Computed values

K2CdF6 in Fm-3m by PET-MAD-S 1.6 (machine-learned potential) -> longitudinal speed of sound in a polycrystal 3.174 km/s, transverse speed of sound in a polycrystal 1.764 km/s, elastic Debye temperature 233.1 K
LaAu4 in I4/mmm by HSE06 -> lowest optical phonon at the zone centre (negative if imaginary) 15.03 cm⁻¹
Au3NbSe2Te2 in Cmm2 by SOGGA -> calculated smallest direct gap 1.173 eV
Ti2Pt2GeSi in R3m by SCAN (remark: doubtful: it includes the strain energy of another functional's geometry) -> formation energy -1.21 eV/atom
NiAlGe in F-43m, +0.8% uniaxial strain along [110] by rev-vdW-DF2 -> density of states within about 0.2 eV of the Fermi level 0.357 states/eV per atom, mean Fermi velocity 8.663 10⁵ m/s, energy relative to the unstrained cell 0.396 meV/atom, uniaxial stress, positive in tension 1.057 GPa
Nb3Rh in Pm-3n by sX-LDA -> calculated band gap 0.00 eV [experiment: band gap 0 eV (A15, a metal, no gap)]
TiSe2 in I4_1/amd by CHGNet 0.3.0 (machine-learned potential) -> volume 22.9 Å³/atom [experiment: TiSe2 (P-3m1): volume 21.80 Å³/atom (diffraction)]
Ba6MgZnO8 in R32 by LDA (remark: doubtful) -> hole mass (harmonic mean over directions) 1.001 m_e